Q: What does r2SCAN meta-GGA give for Fe9Nb2Y (R-3m, #166)?
A: The ρ is 7.68 g cm⁻³, the formation energy with respect to competing phases is 7 meV per atom, the E_coh per atom is 4.93 eV per atom and the total DOS at the Fermi energy is 0.59 per eV per atom.

Q: What does r2SCAN+DMFT at 600 K with a fixed double counting, paramagnetic give for NiHo2Si (Amm2, #38) (double counting: fixed, bands: r2scan, kelvin: 600) (remark: 4f levels left out; 4f moments left out)?
A: The calculated paramagnetic-phase band gap from dynamical mean-field theory is 0.0 eV, the DMFT mass enhancement is 1.05, the largest long-lived local moment along one axis in paramagnetic DMFT is 0.04 μ_B and the largest single-axis instantaneous local moment from dynamical mean-field theory is 0.99 μ_B.

Task: estimate the r2SCAN meta-GGA result for Sn2Zn2As3P (C2, #5).
Answer: ρ 5.27 g cm⁻³, formation energy with respect to competing phases 2 meV per atom and E_coh per atom 2.94 eV per atom

Task: estimate the PBEsol+DMFT at 600 K with a fixed double counting, paramagnetic result for kappa-Co3AlC (Pm-3m).
Answer: calculated paramagnetic-phase band gap from dynamical mean-field theory 0.0 eV, DMFT mass enhancement 1.66, coefficient of the T-linear electronic heat capacity per formula unit in DMFT 9.6 mJ/(mol K²), DMFT local moment μ_loc (instantaneous) 1.434 μ_B and DMFT local moment m_loc on long timescales 0.25 μ_B

Q: What does r2SCAN+rVV10 give for SnCu2SeS2 (010) (Cmc21, #36)?
A: The vacuum work function is 5.2 eV.

Task: estimate the r2SCAN meta-GGA result for CrTi10Sb5 (I422, #97).
Answer: formation energy from the elements -0.5 eV per atom

Q: What does r2SCAN meta-GGA give for Hg2Ag7Mg3 (P4/mmm, #123)?
A: The average volume per atom is 18 A^3/atom.

Q: What does r2SCAN meta-GGA give for Au2Bi (Fd-3m)?
A: The shear modulus of elasticity is 23 GPa and the E-modulus is 66 GPa.

Q: What does PBEsol+DMFT at 600 K give for MnMgO3 ilmenite?
A: The relative spectral weight of the magnetic ions at the poorer edge of that gap is 64 %.

Task: estimate the r2SCAN+rVV10 result for MgBe2H6 (C2/c).
Answer: formation energy from the elements -0.1 eV per atom

Q: What does r2SCAN meta-GGA give for Fe8Si (I4/mmm, #139)?
A: The formation energy from the elements is 0.0 eV per atom.

Task: estimate the r2SCANh result for Sn2ZrSe4 (Pbam, #55).
Answer: calculated smallest direct gap 1.41 eV, calculated electronic band gap E_g with SOC included 1.35 eV, ρ 5.02 g cm⁻³ and formation energy with respect to competing phases 26 meV per atom

Q: What does r2SCAN meta-GGA give for TlLiRb2F6 (Fm-3m, #225)?
A: The average volume per atom is 15 A^3/atom.

Q: What does r2SCAN meta-GGA give for the (010) surface of KZn2(HPO4)(PO4) (P-1)?
A: The surface energy γ is 0.4 J/m2.

Task: estimate the r2SCAN+U result for Zr2MoO6 (P-1) (remark: the magnetic order is undecided).
Answer: largest atomic magnetic moment 1.15 μ_B, net magnetization 0.23 T and energy gain of the FM state over the most stable alternative spin configuration 0.0 meV per magnetic atom

Q: What does r2SCAN meta-GGA give for K2NaGaP2 (Ibam)?
A: The shear modulus of elasticity is 17 GPa and the E-modulus is 43 GPa.

Task: estimate the a photovoltaic cell's simulation (drift-diffusion, with HSE06's gap and AMSET on r2SCAN's bands) result for LiMgAs (F-43m).
Answer: solar cell efficiency 6.01 %, FF (solar illumination) 81 %, short-circuit responsivity under the solar spectrum 70 mA/W and V_oc under sunlight 1.07 V

Task: estimate the r2SCAN meta-GGA result for Co8Fe (211) (I4/mmm, #139).
Answer: vacuum work function 4.5 eV

Q: What does HSE06 hybrid DFT give for NaB3S5 (P1)?
A: The calculated smallest direct gap is 3.48 eV.

Q: What does r2SCAN meta-GGA give for the (10-13) surface of Mn5Co6Ge (P-3m1)?
A: The surface energy γ is 2.3 J/m2.

Q: What does r2SCAN meta-GGA give for Ni4LaSi (Cmmm, #65)?
A: The magnetic moment is 0.0 μ_B/atom.

Q: What does r2SCAN meta-GGA give for SrNaBr3 (0001) (R-3, #148)?
A: The E_vac − E_VBM is 8.1 eV.

Q: What does r2SCAN+rVV10 give for SnIn4Se8 (R3m, #160)?
A: The magnetic moment is 0.0 μ_B/atom.

Q: What does r2SCAN meta-GGA give for Be3Mn (P4/mmm, #123)?
A: The formation energy from the elements is -0.1 eV per atom.

Task: estimate the r2SCAN+rVV10 result for zinc-blende GaAs (110) (F-43m, #216).
Answer: surface energy γ 0.9 J/m2
In experiments on the (110) surface of GaAs (F-43m), the surface energy is 0.87 J/m² ((110) face, fracture energy, fracture experiments).

Task: estimate the HSE06+D3 result for ordered ZnSe0.8S0.2 (R3m, #160).
Answer: calculated energy gap 2.5 eV
As measured, ZnSe0.8S0.2 (P63mc) has a band gap of 2.84 eV (nanostructure, UV-vis absorption edge).

Q: What does r2SCAN+U give for Mn3SnP4O16 (Pm, #6)?
A: The formation energy from the elements is -2.3 eV per atom.

Task: estimate the r2SCAN+rVV10 result for matlockite-type GdOCl.
Answer: magnetic moment 0.0 μ_B/atom

Task: estimate the the RPA on the bulk modulus (on r2SCAN's orbitals) result for Ba3Si2As4 (C2/c, #15).
Answer: RPA bulk modulus 43.6 GPa

Task: estimate the HSE06 hybrid DFT result for MgAg2SiTe4 (I-42m, #121).
Answer: calculated energy gap 1.4 eV

Q: What does r2SCAN meta-GGA give for Heusler MnCo2Sb?
A: The ρ is 9.18 g cm⁻³, the formation energy with respect to competing phases is -9 meV per atom, the E_coh per atom is 3.97 eV per atom and the total DOS at the Fermi energy is 0.20 per eV per atom.

Task: estimate the r2SCAN meta-GGA result for Fe3Ni2 (P4/mmm).
Answer: magnetic moment 2.0 μ_B/atom
As measured, Fe0.6Ni0.4 (alloy, Fm-3m) has a saturation moment per atom of 1.8 μB (experimental value quoted from Swartzendruber et al.).